First-principles data

PBEsol run on rhombohedral In2 O6 Zn3 [R3m], +3% biaxial strain in the (0001) plane, other dimensions held finished: lowest optical phonon at the zone centre (negative if imaginary) = 55.09 cm⁻¹
HSE06 run on cubic F6 Ga1 Li1 Rb2 [Fm-3m] finished: computed band gap = 8.85 eV
HSE06 run on tetragonal Al1 Mg3 Zr4 [P4/mmm] finished: formation energy = -0.03 eV/atom
PBEsol run on cubic Ba2AlTaO6 (barium aluminum tantalate) [Fm-3m], +0.5% uniaxial strain along [001] finished: volume = 12.5 Å³/atom
MS2 run on VAg2 [P6/mmm] (remark: not the ground state; doubtful: it includes the strain energy of another functional's geometry) finished: formation energy = 0.41 eV/atom
LDA run on orthorhombic Mo1 Si2 Ta1 [Pmm2] finished: density of states within about 0.2 eV of the Fermi level = 0.536 states/eV per atom, mean Fermi velocity = 4.822 10⁵ m/s
SCAN+rVV10 run on c-zirconium(IV) oxide finished: computed band gap = 3.86 eV; vs measured: band gap 5.8 eV (cubic fluorite, indirect)
r²SCAN+SOC run on tetragonal Ag1 Al2 As1 Se2 [I-4m2] finished: volume = 24.1 Å³/atom
PBEsol run on L12 TaRh3 [Pm-3m], +4.5% shear strain between [110] and [001] finished: lowest optical phonon at the zone centre (negative if imaginary) = 111.8 cm⁻¹
PBEsol+D3(BJ) run on hexagonal dilithium peroxide [P63/mmc] finished: computed smallest direct gap = 2.087 eV; vs measured: optical gap 3.0 eV (powder, 295 K, UV/Vis diffuse reflectance)
r²SCAN+D3(BJ) run on hexagonal La2 O6 Sc1 Y1 [P-6m2] finished: hole mass (harmonic mean over directions) = 1.585 m_e, highest zone-centre vibration of the computed cell = 652.3 cm⁻¹, energy of mixing from LaYO3 and LaScO3 in the P-6m2 structure = 17.13 meV/atom
r2SCAN run on SrPb2SnTe4 [P2/m] (remark: without LO-TO splitting) finished: highest zone-center phonon frequency = 129 cm-1
HSE06 run on Ca2MgSbAs [Cmc21] finished: computed smallest direct gap = 1.576 eV
HSE06 run on MgCu2SnSe3Te [Cm] finished: mean electron effective mass = 0.13 m_e
HISS run on triclinic Ag1 Br1 Cl3 Ga1 [P1], -1% uniaxial strain along [100] finished: computed band gap = 5.39 eV
PET-MAD-S 1.6 (machine-learned potential) run on hexagonal Cu5Si (pentacopper silicide) [P-62m], -1% uniaxial strain along [11-20] finished: energy relative to the unstrained cell = 0.613 meV/atom, uniaxial stress, positive in tension = -1.634 GPa